DFT results

At the WC level, Fe₂Pd in Cmmm, orthorhombic (remark: doubtful: it includes the strain energy of another functional's geometry) shows an E_f of 0.04 eV/atom. At the r2SCAN+D3(BJ) level, 2H-tungsten disulphide (ε_biax = +0.75% in the (0001) plane) shows a (0001) out-of-plane strain of -0.266 %. According to PET-MAD-S 1.6 (machine-learned potential), In₂NAs in P3m1, trigonal (ε_biax = -3% in the (10-10) plane) has a V/N of 20.7 Å3/atom. At the r2SCAN meta-GGA level, CsRb₂Br₃ in P-3m1, trigonal shows a lowest zone-center optical phonon frequency (negative if imaginary) of 42.87 1/cm. At the DFT-LDA level, ZnPd₅Al₄ in P4/mmm, tetragonal (fixed MgPd₅Al₄ cell) shows a calculated bandgap energy of 0.00 eV. In experiments on InSe (P-6m2), the band gap is 1.31 eV (4 K, near-band-edge photoluminescence peak). At the rVV10 level, epsilon-indium(II) selenide in P-6m2, hexagonal shows a calculated bandgap energy of 0.00 eV. At the rVV10 level, Hf2S3 in R-3m shows a V/N of 20.7 Å3/atom. According to HSE06 hybrid DFT, Zn₅S₃SeTe in Imm2, orthorhombic has a calculated bandgap energy of 2.07 eV. According to OFR2, TiGeN2O in Cc has a V/N of 15.3 Å3/atom. At the revTPSS level, ScInAuAl in Pmmm shows a density of electronic states g(E) within roughly 0.2 eV on either side of the Fermi level of 0.441 states/eV per atom. According to r2SCAN meta-GGA, ZrNb₂CN₂ in Imm2, orthorhombic has a density of electronic states g(E) within roughly 0.2 eV on either side of the Fermi level of 0.315 states/eV per atom, a polarization-averaged intraband plasma energy of 6.604 eV and a directionally averaged resistivity–mean free path product of 9.136 10⁻¹⁶ Ω m². At the HSE06 hybrid DFT level, indium orthotantalate (InTaO₄) in C2/m, monoclinic (ε_[010] = -0.75%, uniaxial) shows a calculated bandgap energy of 5.19 eV. At the optB86b-vdW level, Zr2ZnSi in P4/mmm (remark: doubtful: it includes the strain energy of another functional's geometry) shows an E_f of -0.40 eV/atom. According to PET-OMAD-S+D3(BJ) (machine-learned potential), Al₆P₂As₃Sb in P-4m2, tetragonal (remark: without LO-TO splitting) has a highest phonon wavenumber at q = 0 (without LO–TO splitting) of 446 1/cm. According to SG4, ordered AlP₀.₈Sb₀.₂ in Imm2, orthorhombic (remark: doubtful: the gap is so narrow that the bands may be inverted) has a conduction-band effective mass of 0.31 m_e. According to HSE06 hybrid DFT, CuAu₃Sn₄Sb₄ in P-43m, cubic has a compression modulus of 72 GPa.